Y2Ni3ZnGe4 (P-4m2), at 4 GPa by r2SCAN => ΔV/V -3.000 %
Pd4Ni (R-3m), ferromagnetically ordered by LDA => electronic density of states near the Fermi level (within about 0.4 eV) 1.633 states/eV per atom, spin polarisation in the vicinity of the Fermi level -31.67 %, maximum atom-resolved spin moment 0.886 Bohr magnetons
ThCr2Si2-type BaCu2S2, +3.6% [001]/[100] shear strain by r2SCAN => strain-induced change in total energy 2.263 meV atom⁻¹, σ_shear 1.011 GPa
MgAu2In (Fm-3m) by HSE06 => V/N 18.7 Å^3/atom
Cr4Zn2CS (P-3m1) by r2SCAN (remark: not the ground state; doubtful: it relaxed to a cell whose proportions differ from the given one's by over 8%) => formation energy from the elements 0.03 eV atom⁻¹
Pt2AgCu2In (P3m1) by r2SCAN (remark: doubtful: it includes the strain energy of another functional's geometry) => formation energy from the elements -0.14 eV atom⁻¹
ordered Mg0.4Cd0.6S0.6Te0.4 (R3m) by LDA => V/N 27.2 Å^3/atom
cubic Hf3N4 (I-43d), +1.5% biaxial strain in the (110) plane by PBEsol => V/N 10.7 Å^3/atom; vs observed: unstrained Hf3N4 (I-43d): volume = 10.75 Å³/atom (diffraction)
theta-Al2Cu, under uniaxial strain of -1.5% in the [100] direction by LDA => electronic density of states near the Fermi level (within about 0.2 eV) 0.335 states/eV per atom, strain-induced change in total energy 1.582 meV atom⁻¹, σ (uniaxial, tension positive) -2.450 GPa
V4Cr (R-3m), under uniaxial strain of -2% in the [0001] direction by r2SCAN => strain averaged over the two transverse directions 0.844 %
Ba2Hf13O22 (Cmce), on the lattice of Ba2Ti13O22 by PBEsol => electronic density of states near the Fermi level (within about 0.4 eV) 0.233 states/eV per atom
YNiSb (F-43m) by PBEsol => calculated E_gap 0.31 eV
Ga2Bi2S5 (P-3m1), on the lattice of Ga2Bi2Se5 by optB88-vdW (remark: doubtful) => electronic density of states near the Fermi level (within about 0.2 eV) 0.175 states/eV per atom
ordered In2.5Al0.5N2As (P3m1) by WC => electronic density of states near the Fermi level (within about 0.4 eV) 0.152 states/eV per atom
C10H10I2CdN6O2 (P-1) by LDA (remark: doubtful: it includes the strain energy of another functional's geometry) => formation energy from the elements -0.36 eV atom⁻¹
SrRuFeO6 (P-31c), -4.5% biaxial strain in the (0001) plane by M05 (remark: doubtful) => calculated E_gap 2.63 eV
LaNiGe (P63/mmc) by AM05 => electronic density of states near the Fermi level (within about 0.2 eV) 1.063 states/eV per atom
CsNa2VSe4 (I-42m) by r2SCAN => V/N 31.9 Å^3/atom
CrPd2Cu6 (C2/m) by PBEsol => average distance from the Cu site to its 12 nearest neighbors 2.587 angstrom
FePt2 (I41/amd) by PBEsol (remark: not the ground state) => density 17.60 g/cm3, nearest-neighbor distance averaged over all atoms 2.680 angstrom, lattice parameter a 3.816 angstrom, unit-cell parameter c 23.11 angstrom, average distance from the Fe site to its 12 nearest neighbors 2.703 angstrom
TiNbMn2 (P4/mmm), at the lattice parameters of HfNbMn2 by MGGAC (remark: doubtful) => electronic density of states near the Fermi level (within about 0.2 eV) 0.632 states/eV per atom, ⟨vF⟩ 4.042 10⁵ m/s, spin polarisation in the vicinity of the Fermi level -61.18 %, maximum atom-resolved spin moment 1.049 Bohr magnetons
Ag4CuAuNb2Te8 (I-4m2), at 3 GPa by r2SCAN => V/N 28.5 Å^3/atom
Mo2IrCu2Pt3 (Pmm2) by r2SCAN => density 15.84 g/cm3, nearest-neighbor distance averaged over all atoms 2.688 angstrom, lattice parameter a 2.722 angstrom, lattice constant b 4.394 angstrom, unit-cell parameter c 9.607 angstrom, average distance from the Cu site to its 12 nearest neighbors 2.721 angstrom
MgSc2Se4 (I-4) by HSE06 => density 3.418 g/cm3, nearest-neighbor distance averaged over all atoms 2.571 angstrom, lattice parameter a 5.930 angstrom, unit-cell parameter c 11.88 angstrom, average distance from the Sc site to its 4 nearest neighbors 2.570 angstrom